With HSE06+D3, we obtain for Mg3SbP in Pba2 a computed band gap of 1.72 eV.

With HSE06, we obtain for ZrIBr in R3m a computed band gap of 1.06 eV.

With r2SCAN+U, we obtain for Sr4NiO5 in Cmcm a computed band gap of 1.12 eV.

With r2SCAN, we obtain for LiBe4H3(BH4)6 in P42 a computed band gap of 5.87 eV.

With G0W0 with spin-orbit coupling, we obtain for BiAlO3 in Pna21 a computed band gap of 4.84 eV.

Calculations on cadmium selenide in P42/mnm with r2SCAN+rVV10 yield a computed band gap of 1.19 eV. Measurements on CdSe (phase not stated) find a band gap of 1.7 eV (bulk macrocrystals).

Calculations on Li2TaO3(OH) in I-4 with HSE06 yield a computed band gap of 6.01 eV.

With r2SCAN, we obtain for TiNb in Pm-3m a computed band gap of 0.00 eV.

With r2SCAN+rVV10, we obtain for aluminum phosphate in I-4 a computed band gap of 6.22 eV. Experimentally, AlPO4 (phase not stated) has an optical gap of 8.1 eV.

Calculations on zinc aluminate spinel in Fd-3m with HSE06 yield a computed band gap of 5.99 eV.

Calculations on BiNiO2F in Cc with HSE06 yield a computed band gap of 3.60 eV.

Calculations on CaHg2O3 in C2/m with r2SCAN yield a computed band gap of 1.55 eV.

With r2SCAN, we obtain for SrRu2S5 in Pca21 a computed band gap of 1.21 eV.

With r2SCAN, we obtain for MgMn2Rh2P4 in P21/m a computed band gap of 0.00 eV.

Calculations on CaIn4I6 in P4/mnc with HSEsol yield a computed band gap of 1.81 eV.

Calculations on MnPd2Zn in Pmma with r2SCAN yield a computed band gap of 0.00 eV.

With HSE06, we obtain for Cr2V2O2(BO4)(PO4) in C2 a computed band gap of 3.20 eV.

Calculations on LiCd2AuS4 in Cmmm with HSE06 yield a computed band gap of 0.64 eV.

Calculations on Al2GeSb2 in P4/nmm with r2SCAN+rVV10 yield a computed band gap of 0.00 eV.

Calculations on Sr9La6Al6Tc4O35 in Immm with HSE06 yield a computed band gap of 3.19 eV.

With r2SCAN+rVV10, we obtain for Ti2VSiP5 in P4/nmm a computed band gap of 0.00 eV.

Calculations on NaCaBiO4 in Imma with HSE06 yield a computed band gap of 2.63 eV.

With r2SCAN, we obtain for MnFe3B5 in Cmcm a computed band gap of 0.00 eV.

Calculations on WSb2Se5 in P1 with r2SCAN+rVV10 yield a computed band gap of 0.60 eV.

With r2SCANh, we obtain for spinel magnesium thioaluminate a computed band gap of 3.59 eV. As measured, MgAl2S4 (Pnma) has an optical gap of 4.33 eV (at 13 K, by optical absorption, on a single crystal).

With r2SCAN+rVV10, we obtain for Sr2InO3I in P4/nmm a computed band gap of 2.72 eV.

With HSE06, we obtain for Cd3In4Se9 in C2 a computed band gap of 1.67 eV.

With r2SCAN+rVV10, we obtain for Mg2Fe2Se5 in C2/m a computed band gap of 0.00 eV.

With HSE06, we obtain for KBi2ScTiOs2O12 in R3 a computed band gap of 1.42 eV.

Calculations on Be2SnSiAs4 in I-4 with HSE06 yield a computed band gap of 1.31 eV.

With HSE06+D3, we obtain for KMgZnSbTe in Pnma a computed band gap of 1.17 eV.

With HSE06, we obtain for Pd3Hg5Te in Ima2 a computed band gap of 0.00 eV.